{"compound": "InCrO3", "space_group": "R3c", "system": "-1% biaxial strain in the (11-20) plane", "method": "DFT-PBE", "unit cell dimension a [angstrom]": 5.279, "c-axis length [angstrom]": 13.74, "density [g/cm^3]": 6.397, "nearest-neighbor distance averaged over all atoms [angstrom]": 2.012, "minimum first-shell distance around Cr [angstrom]": 1.979, "d_max from Cr to its first coordination shell [angstrom]": 2.058}
{"compound": "scandium tantalate", "space_group": "Pc", "system": "at p = 3 GPa", "method": "DFT-PBEsol", "unit cell dimension a [angstrom]": 4.974, "lattice parameter b [angstrom]": 5.069, "c-axis length [angstrom]": 5.090, "density [g/cm^3]": 7.595, "nearest-neighbor distance averaged over all atoms [angstrom]": 1.995, "minimum first-shell distance around Sc [angstrom]": 2.049}
{"compound": "cadmium zinc oxide (CdZn5O6)", "space_group": "P3m1", "system": "-1% (0001) biaxial strain", "method": "DFT-PBE", "unit cell dimension a [angstrom]": 3.298, "c-axis length [angstrom]": 16.51, "density [g/cm^3]": 5.717, "nearest-neighbor distance averaged over all atoms [angstrom]": 2.008, "minimum first-shell distance around Cd [angstrom]": 2.169, "d_max from Cd to its first coordination shell [angstrom]": 2.237}
{"compound": "lead titanium ruthenium oxide (Pb2TiRuO6)", "space_group": "I4/m", "system": "uniaxial strain ε = -1.6% along [001]", "method": "DFT-r2SCAN", "unit cell dimension a [angstrom]": 5.593, "c-axis length [angstrom]": 7.787, "density [g/cm^3]": 8.991, "nearest-neighbor distance averaged over all atoms [angstrom]": 2.101, "minimum first-shell distance around O [angstrom]": 1.934, "d_max from O to its first coordination shell [angstrom]": 1.988}
{"compound": "CdHg5Te6", "space_group": "C2", "method": "DFT-PBE", "unit cell dimension a [angstrom]": 21.99, "lattice parameter b [angstrom]": 4.835, "c-axis length [angstrom]": 7.979, "density [g/cm^3]": 7.749, "nearest-neighbor distance averaged over all atoms [angstrom]": 2.749, "cell angle beta (conventional cell) [°]": 108.1}
{"compound": "niobium tungsten telluride (NbWTe4)", "system": "two-dimensional (2D) nanosheet, uniaxial strain of +1% parallel to the shortest primitive vector", "method": "DFT (LDA)", "unit cell dimension a [angstrom]": 3.547, "lattice parameter b [angstrom]": 6.069, "nearest-neighbor distance averaged over all atoms [angstrom]": 2.718, "thickness t measured between outermost atomic centres [angstrom]": 3.815, "minimum first-shell distance around W [angstrom]": 2.694, "d_max from W to its first coordination shell [angstrom]": 2.730}
{"compound": "M'-type yttrium tantalate", "system": "at p = 15 GPa", "method": "DFT-PBE", "unit cell dimension a [angstrom]": 5.043, "lattice parameter b [angstrom]": 5.279, "c-axis length [angstrom]": 5.215, "density [g/cm^3]": 8.030, "nearest-neighbor distance averaged over all atoms [angstrom]": 1.964, "minimum first-shell distance around Ta [angstrom]": 1.868, "measured": "YTaO4 (M' monoclinic, P2/c): density = 7.55 g/cm³ (lightly doped phosphor); YTaO4 (P2/c): a = 5.109, c = 5.296 Å (powder, synchrotron X-ray diffraction, on the paper's own axes)"}
{"compound": "Na2MgMnF7", "space_group": "Imma", "method": "PBE+U", "unit cell dimension a [angstrom]": 7.188, "lattice parameter b [angstrom]": 10.35, "c-axis length [angstrom]": 7.683}
{"compound": "HfCoGe2Si2", "space_group": "R3m", "system": "-3% biaxial strain in the (11-20) plane", "method": "DFT-PBE", "unit cell dimension a [angstrom]": 3.692, "c-axis length [angstrom]": 23.53, "density [g/cm^3]": 7.650, "nearest-neighbor distance averaged over all atoms [angstrom]": 2.357, "minimum first-shell distance around Si [angstrom]": 2.199, "d_max from Si to its first coordination shell [angstrom]": 2.702}
{"compound": "Al4NPAs2", "space_group": "R3m", "system": "at p = 9 GPa", "method": "DFT-r2SCAN", "unit cell dimension a [angstrom]": 3.647, "c-axis length [angstrom]": 36.25, "density [g/cm^3]": 3.611, "nearest-neighbor distance averaged over all atoms [angstrom]": 2.168, "minimum first-shell distance around As [angstrom]": 2.312, "d_max from As to its first coordination shell [angstrom]": 2.366}
{"compound": "titanium niobium vanadium nitride (TiNb4VN6)", "space_group": "Pmm2", "system": "at p = 4 GPa", "method": "DFT-r2SCAN", "unit cell dimension a [angstrom]": 3.039, "lattice parameter b [angstrom]": 4.330, "c-axis length [angstrom]": 9.228, "density [g/cm^3]": 7.584, "nearest-neighbor distance averaged over all atoms [angstrom]": 2.131, "minimum first-shell distance around V [angstrom]": 2.074}
{"compound": "intermetallic TiTa", "space_group": "Cmmm", "system": "uniaxial strain ε = +3% along [100]", "method": "DFT-PBEsol", "unit cell dimension a [angstrom]": 3.330, "lattice parameter b [angstrom]": 4.531, "c-axis length [angstrom]": 4.533, "density [g/cm^3]": 11.11, "nearest-neighbor distance averaged over all atoms [angstrom]": 2.812, "minimum first-shell distance around Ta [angstrom]": 2.812}
{"compound": "scandium indium nitride (Sc4InN5)", "space_group": "R-3m", "system": "+1.6% (0001) biaxial strain", "method": "DFT-PBEsol", "unit cell dimension a [angstrom]": 3.245, "c-axis length [angstrom]": 38.49, "density [g/cm^3]": 5.174, "nearest-neighbor distance averaged over all atoms [angstrom]": 2.259, "minimum first-shell distance around Sc [angstrom]": 2.237, "d_max from Sc to its first coordination shell [angstrom]": 2.269}
{"compound": "BaTi3O6", "space_group": "P4/mmm", "method": "DFT-PBEsol", "unit cell dimension a [angstrom]": 3.921, "c-axis length [angstrom]": 7.638, "density [g/cm^3]": 5.330, "nearest-neighbor distance averaged over all atoms [angstrom]": 2.065}
{"compound": "Ni8GeSi7", "space_group": "Pm", "system": "uniaxial strain ε = +1.2% along [001]", "method": "DFT-PBE", "unit cell dimension a [angstrom]": 5.231, "lattice parameter b [angstrom]": 3.334, "c-axis length [angstrom]": 11.44, "density [g/cm^3]": 6.149, "nearest-neighbor distance averaged over all atoms [angstrom]": 2.298, "minimum first-shell distance around Ge [angstrom]": 2.351}
{"compound": "tetragonal LaOBiS2", "system": "uniaxial strain ε = +1.5% along [110]", "method": "PBE+D3(BJ)", "unit cell dimension a [angstrom]": 4.048, "c-axis length [angstrom]": 13.84, "density [g/cm^3]": 6.270, "nearest-neighbor distance averaged over all atoms [angstrom]": 2.521, "minimum first-shell distance around S [angstrom]": 2.499, "d_max from S to its first coordination shell [angstrom]": 2.899, "measured": "unstrained LaOBiS2 (tetragonal layered, CeOBiS2 type, P4/nmm): a = 4.065, c = 13.861 Å (300 K, synchrotron powder XRD)"}